Compound; Space group; Case; Method; Remark; Result; experiment
Co3Ag (100) surface; Pmmn, No. 59; film thickness 4.1 Å; DFT (PBEsol); -; "density of states N(E) averaged over approximately EF ± 0.2 eV 1.100 states/eV per atom; spin polarization around the Fermi energy -70.74 %; largest local magnetic moment (spin contribution) 1.895 μ_B"; -
ScZnAlO4 (11-20) surface; R3m, No. 160; film thickness 8.0 Å; revPBE; -; IP 5.61 eV; -
Al4As3Sb; Cm, No. 8; -; PET-OMat-S (machine-learned potential); -; formation energy per atom -0.38 eV per atom; -
BaAl5O9; P63/mmc, No. 194; carbon incorporated on the oxygen sublattice (site 1 of 3), 1 in every 18 substituted; DFT (PBE); -; "cell parameter a 5.737 Å; lattice constant c 13.58 Å; mean dopant–neighbour distance over the 2 closest atoms 1.972 Å; relative variation of the volume per atom 1.737 %"; -
LiTa2S4; -; neutral S vacancy (6-fold site) in a sheet, 28-atom cell; DFT (PBEsol); -; density of states N(E) averaged over approximately EF ± 0.4 eV 0.383 states/eV per atom; -
Sn2Pt2S7Se; Cm, No. 8; -; r²SCAN+D3(BJ); -; CBM effective mass 0.52 m0; -
HfTiN2; P4/mmm, No. 123; -; DFT (PBE); doubtful: it includes the strain energy of another functional's geometry; formation energy per atom -1.77 eV per atom; -
α-GeS; -; 2D slab, N = 3 layers; PBE0@PBE; -; calculated energy gap 2.60 eV; GeS (Pnma): band gap 1.6 eV (nanostructure, 60 layers, absorption edge)
CrNbO4 (100) surface; I-4m2, No. 119; film thickness 5.8 Å; DFT (PBEsol); -; surface formation energy 1.12 J m-2; -
GaP (110) surface; -; film thickness 5.8 Å; DFT (PBE); -; CBM depth below vacuum 4.91 eV; electron affinity 3.74 eV ((110) face, photoemission ionisation energy less the band gap)
Si2CGe; P3m1, No. 156; tin incorporated on the germanium sublattice, 1 in every 9 substituted; DFT-LDA; doubtful: it includes the strain energy of another functional's geometry; substitutional energy 1.49 eV; -
Ga3Al2P5 (11-20) surface; R3m, No. 160; film thickness 7.7 Å; DFT (PBEsol); -; "average distance from each atom to its closest neighbor 2.332 Å; slab thickness between the outermost nuclei 6.235 Å; shortest nearest-neighbor distance 2.319 Å"; -
In2GaSb3; P3m1, No. 156; neutral indium vacancy defect (site 1 of 2), relative to the pure elements, supercell of 24 atoms; r2SCAN meta-GGA; -; E_form 2.66 eV; -
SbBN2; P3m1, No. 156; selenium incorporated on the nitrogen sublattice (site 2 of 4), 6.25% Se-doped; rev-vdW-DF2; -; "cell parameter a 2.846 Å; mean dopant–neighbour distance over the 3 closest atoms 2.796 Å; relative variation of the volume per atom 5.342 %"; -
Zn2GeO4; I-42d; (110) surface, 10.1 Å film; DFT (PBE); -; IP 7.81 eV; -
Pt2S2SeTe; Pm; -; PBE+D3(BJ); -; formation energy per atom -0.40 eV per atom; -
PdAl2; Fm-3m; (111) surface, 6.9 Å film; EAM (force field); -; surface formation energy 0.89 J m-2; -
CrSi2; P6422, No. 181; -; r2SCAN meta-GGA; -; calculated smallest direct gap 0.787 eV; smallest direct gap 0.67 eV (optical absorption)
CrBr3; -; 2D slab; DFT (PBEsol); -; net magnetization 0.75 μB/atom; -
Ca3Zn6As3BiP2; P31m, No. 157; -; PET-OMat-S (machine-learned potential); -; "arithmetic mean of the Voigt and Reuss shear moduli 29.66 GPa; Young's modulus (Voigt–Reuss–Hill average) 75.13 GPa; highest Γ-point phonon frequency of the simulation cell 280.5 cm-1; mixing enthalpy with respect to P3m1 CaZn2AsBi and P3m1 CaZn2AsP 4.602 meV atom⁻¹"; -
CrN; P-6m2; -; DFT (PBE); -; calculated energy gap 0.00 eV; -
Ni3Al5; P4/mmm, No. 123; neutral hydrogen at an interstitial site, 32-atom cell, Al-rich growth conditions; optB88-vdW; doubtful: it includes the strain energy of another functional's geometry; E_form 0.91 eV; -
Hf3Si2; P4/mbm; (100) surface, 14.0 Å film; DFT-LDA; doubtful: it includes the strain energy of another functional's geometry; surface formation energy 2.68 J m-2; -
HfTi3 (110) surface; Pmmm, No. 47; film thickness 4.9 Å; DFT (PBE); -; "average distance from each atom to its closest neighbor 2.657 Å; slab thickness between the outermost nuclei 2.693 Å; shortest nearest-neighbor distance 2.573 Å"; -
CoNi2Cu2; I4/mmm; (110) surface, 7.0 Å film; DFT (PBEsol); -; "density of states N(E) averaged over approximately EF ± 0.2 eV 0.960 states/eV per atom; spin polarization around the Fermi energy -64.25 %; largest local magnetic moment (spin contribution) 1.847 μ_B"; -
RuNiGe2; P4/mmm, No. 123; -; PET-OMat-S (machine-learned potential); without LO-TO splitting; highest phonon wavenumber at q = 0 (without LO–TO splitting) 247 cm-1; -
YAlO3; R-3; -; DFT (PBEsol); -; average volume per atom 11.2 Å³/atom; YAlO3 (P63/mmc): volume 12.34 Å³/atom (diffraction)
Sc3Ga2N5 (110) surface; I4/mmm, No. 139; film thickness 4.4 Å; DFT-LDA; -; calculated smallest direct gap 0.485 eV; -
beta-Ga2Se3; Cc, No. 9; neutral interstitial gallium, supercell size: 30 atoms; AM05; -; "calculated maximum gap around the Fermi energy 0.843 eV; calculated occupied-unoccupied gap 0.000 eV"; undoped Ga2Se3 (β, Cc): band gap 1.96 eV (300 K, indirect, electroabsorption)
ZrTi3Cr2N6; P2/m, No. 10; -; LAK; doubtful; "density of states N(E) averaged over approximately EF ± 0.4 eV 0.384 states/eV per atom; spin polarization around the Fermi energy -7.64 %; largest local magnetic moment (spin contribution) 2.414 μ_B"; -
La2O3; P6/mmm, No. 191; neutral oxygen vacancy defect, 30-atom supercell at +2% equibiaxial strain parallel to (0001), La-rich growth conditions; PBE+D3(BJ); -; E_form 0.74 eV; -
TaWCN; Pmm2, No. 25; silicon incorporated on the carbon sublattice (next to 2 Ta and 4 W), 12.5% Si-doped; DFT (PBEsol); -; "cell parameter a 2.879 Å; lattice constant b 2.948 Å; lattice constant c 10.19 Å; mean dopant–neighbour distance over the 6 closest atoms 2.344 Å; relative variation of the volume per atom 2.977 %"; -